Calculated properties

GeHfO₄ in No. 65
functional: DFT-r2SCAN
remark: without LO-TO splitting
highest phonon wavenumber at q = 0 (without LO–TO splitting): 820 cm^-1

ordered Mg₀.₅Zn₀.₅S₀.₆₂₅Se₀.₃₇₅ in No. 156
functional: DFT-PBEsol
remark: without LO-TO splitting
highest phonon wavenumber at q = 0 (without LO–TO splitting): 394 cm^-1

B₆PAs₃Sb₂ in No. 156
functional: PET-OMat-S (machine-learned potential)
remark: without LO-TO splitting
highest phonon wavenumber at q = 0 (without LO–TO splitting): 729 cm^-1

L12 trinickel silicide, +4.5% shear strain between [110] and [001]
functional: GFN1-xTB (tight binding)
remark: without LO-TO splitting
highest phonon wavenumber at q = 0 (without LO–TO splitting): 168 cm^-1

half-Heusler TiPtGe, -1.5% biaxial strain in the (110) plane
functional: DFT-PBEsol
remark: without LO-TO splitting
highest phonon wavenumber at q = 0 (without LO–TO splitting): 259 cm^-1

Co₂NiSn₄ in No. 166
functional: DFT-HSE06
remark: without LO-TO splitting
highest phonon wavenumber at q = 0 (without LO–TO splitting): 232 cm^-1

Ag₂CuVTe₄ in No. 111
functional: DFT-PBEsol
remark: without LO-TO splitting
highest phonon wavenumber at q = 0 (without LO–TO splitting): 273 cm^-1

NaBaSrO₆I in No. 146
functional: DFT-r2SCAN
remark: without LO-TO splitting
highest phonon wavenumber at q = 0 (without LO–TO splitting): 675 cm^-1

inverse perovskite Ca₃SnO, +1.5% biaxial strain in the (111) plane, other dimensions held
functional: DFT-r2SCAN
remark: without LO-TO splitting
highest phonon wavenumber at q = 0 (without LO–TO splitting): 285 cm^-1

In₂Al₃N₃P₂ in No. 160
functional: DFT-r2SCAN
remark: without LO-TO splitting
highest phonon wavenumber at q = 0 (without LO–TO splitting): 722 cm^-1

Ga₃NAs₂ in No. 156, +2.4% biaxial strain in the (10-10) plane
functional: HSEsol
remark: without LO-TO splitting
highest phonon wavenumber at q = 0 (without LO–TO splitting): 581 cm^-1

Li2GaScO4 in I-4, on the lattice of Li2GaAlO4
functional: DFT-HSE06
remark: without LO-TO splitting
highest phonon wavenumber at q = 0 (without LO–TO splitting): 721 cm^-1

ordered Si₀.₅Ge₀.₅ in No. 187, +1.2% shear strain between [0001] and [11-20]
functional: DFT (LDA)
remark: without LO-TO splitting
highest phonon wavenumber at q = 0 (without LO–TO splitting): 465 cm^-1
observed: Si0.5Ge0.5 (diamond-type random alloy, Fd-3m): highest zone-centre phonon = 490 cm⁻¹ (film, 300 K, Raman scattering)

GaBAs₂ in No. 160
functional: DFT-PBEsol
remark: without LO-TO splitting
highest phonon wavenumber at q = 0 (without LO–TO splitting): 640 cm^-1

GaB₂P₃ in No. 156, at 8 GPa
functional: DFT-PBEsol
remark: without LO-TO splitting
highest phonon wavenumber at q = 0 (without LO–TO splitting): 780 cm^-1

Cu3UO4 in I4/mmm
functional: MACE-MPA-0 (machine-learned potential)
remark: doubtful: it relaxed to a cell whose proportions differ from the given one's by over 8%; without LO-TO splitting
highest phonon wavenumber at q = 0 (without LO–TO splitting): 611 cm^-1

cobalt pyrophosphate in No. 12
functional: DFT-PBEsol
remark: without LO-TO splitting
highest phonon wavenumber at q = 0 (without LO–TO splitting): 1131 cm^-1

Ti2NbCu3 in P-6m2
functional: DFT-PBEsol
remark: without LO-TO splitting
highest phonon wavenumber at q = 0 (without LO–TO splitting): 251 cm^-1

AlY₂Sc in No. 123
functional: PET-MAD-S 1.6 (machine-learned potential)
remark: doubtful: it relaxed to a cell whose proportions differ from the given one's by over 8%; without LO-TO splitting
highest phonon wavenumber at q = 0 (without LO–TO splitting): 238 cm^-1

ordered In₀.₇₅Ga₀.₂₅As₀.₅P₀.₅ in No. 25
functional: DFT-r2SCAN
remark: without LO-TO splitting
highest phonon wavenumber at q = 0 (without LO–TO splitting): 334 cm^-1

ordered ZnS₀.₈Te₀.₂ in No. 160, at 1.5 GPa
functional: Stillinger-Weber (force field)
remark: without LO-TO splitting
highest phonon wavenumber at q = 0 (without LO–TO splitting): 460 cm^-1

Ti₃NiCu₈ in No. 164
functional: PET-OMat-S (machine-learned potential)
remark: without LO-TO splitting
highest phonon wavenumber at q = 0 (without LO–TO splitting): 321 cm^-1

K₂Mg₂Si₂O₇ in No. 162, at 4.5 GPa
functional: DFT-r2SCAN
remark: without LO-TO splitting
highest phonon wavenumber at q = 0 (without LO–TO splitting): 968 cm^-1

Ga3Al4P7 in R3m
functional: DFT-PBEsol
remark: without LO-TO splitting
highest phonon wavenumber at q = 0 (without LO–TO splitting): 471 cm^-1